First-principles data

Crystal, Space group, Case, Functional, Remark, Result, lab value
β-triniobium octabromide, -, -, AM05, it relaxed far from the starting structure; without LO-TO splitting, highest phonon wavenumber at q = 0 (without LO–TO splitting) 309 1/cm, "highest zone-centre phonon 310 cm⁻¹ (300 K, polarized Raman scattering)"
CsCl-type ammonium chloride, P-43m, -, AM05, -, B0 23 GPa, "NH4Cl (solid, Pm-3m): bulk modulus 19.7 GPa"
TbScO3 (terbium scandate), Pnma, -, r2SCAN0, -, formation energy per atom -3.93 eV/atom, -
ZnCo2O4 (zinc cobaltite), Fd-3m, -, PBE, -, mean atomic volume 9.7 Å³/atom, -
Cs2SnP2Se6, P21/c, -, B3LYP, it relaxed far from the starting structure, theoretical bandgap energy 3.16 eV, band gap 2.06 eV (monoclinic)
CsCl-type YMg, -, -, PBE0, -, elastic stiffness coefficient c33 62.3 GPa; elastic stiffness coefficient c44 46.7 GPa; elastic stiffness coefficient c66 46.7 GPa, C44 39 GPa
monoclinic arsenic tritelluride, -, -, LAK, -, formation energy per atom 0.06 eV/atom, "formation enthalpy -9 kcal/mol, or -0.0781 eV/atom (298 K)"
CsTa3O6(SeO3)2, P-3m1, -, vdW-DF3-opt2, -, lattice parameter a 5.573 Å; unit-cell parameter c 10.429 Å, "a = 5.515, c = 10.571 Å (293 K, diffraction)"
Pb2MnO4, P-421c, -, r2SCANh, -, formation energy per atom -1.56 eV/atom, -
titanite-type CaSi2O5, C2/c, -, r2SCAN0, -, G (polycrystalline average) 82.5 GPa; Young's modulus (isotropic average) 216 GPa; polycrystalline Poisson's ratio ν 0.312; elastic stiffness coefficient c11 294 GPa; elastic stiffness coefficient c12 97.2 GPa; elastic stiffness coefficient c13 102 GPa, -
CeSn3, Pm-3m, -, rVV10, -, elastic stiffness coefficient c33 79.3 GPa; elastic stiffness coefficient c44 37.9 GPa; elastic stiffness coefficient c66 37.9 GPa, -
CuP2, P21/c, -, SCAN, -, lattice parameter a 5.748 Å; cell length b 4.771 Å; unit-cell parameter c 7.488 Å; angle between the a and c axes 112.44 deg, "a = 5.8, b = 4.806, c = 7.526 Å (X-ray diffraction, on the paper's own axes)"
Ta4AlC3, P63/mmc, -, r2SCAN+D3, -, mean atomic volume 12.6 Å³/atom, "volume 12.64 Å³/atom (293 K, diffraction)"
CaCuP2O7, P21/c, -, PBEsol, -, Cu spin magnetic moment ms 0.63 Bohr magnetons, -
rock-salt thulium monotelluride, -, 4f electrons treated as valence, PBEsol, without LO-TO splitting, highest phonon wavenumber at q = 0 (without LO–TO splitting) 133 1/cm, zone-centre TO phonon 115 cm⁻¹ (IR reflectivity)
TbB4 (terbium tetraboride), P4/mbm, -, r2SCAN+D4, -, mean atomic volume 10.1 Å³/atom, volume 10.22 Å³/atom (diffraction)
AlAs (aluminum arsenide), -, -, revPBE+D3, -, ε(0) 10.9, "static permittivity 10.06 (300 K, derived from the measured refractive index)"
La3CuGeSe7, P63, -, BEEF-vdW, -, lattice parameter a 10.847 Å; unit-cell parameter c 6.273 Å, a = 10.62 Å (hexagonal)
rock-salt chromium mononitride, Fm-3m, -, rev-vdW-DF2, -, Cr spin magnetic moment ms 1.98 Bohr magnetons, "ordered moment 2.4 μB (for Cr, in the orthorhombic phase below the Néel point, by neutron diffraction)"
GdAlO3 perovskite, Pnma, -, r2SCANh, -, formation energy per atom -3.60 eV/atom, "formation enthalpy -1785 kJ/mol (perovskite, 298 K)"
Bi2CdS4, C2/m, -, r²SCAN, -, lattice parameter a 13.148 Å; unit-cell parameter c 14.893 Å; angle between the a and c axes 115.92 deg, "a = 13.12, b = 3.986, c = 14.623 Å (single crystal, 296.2 K, single-crystal X-ray diffraction, on the paper's own axes)"
cubic lutetia, -, -, BLYP, -, G (polycrystalline average) 69.2 GPa; Young's modulus (isotropic average) 178 GPa; polycrystalline Poisson's ratio ν 0.290; elastic stiffness coefficient c11 222 GPa; elastic stiffness coefficient c12 102 GPa; elastic stiffness coefficient c13 102 GPa, "shear modulus 69.31 GPa (Mn2O3 type, polycrystal, 293 K, 96% dense, resonance), Young's modulus 180 GPa (cubic), Poisson's ratio 0.287 (Mn2O3 type, polycrystal, 293 K, 96% dense, resonance)"
szomolnokite (FeSO4·H2O), C2/c, -, r²SCAN, -, elastic stiffness coefficient c33 68.7 GPa; elastic stiffness coefficient c44 23.9 GPa; elastic stiffness coefficient c66 29.6 GPa, -
willemite-type zinc germanate, -, -, LAK, -, mean atomic volume 13.7 Å³/atom, volume 13.41 Å³/atom (diffraction)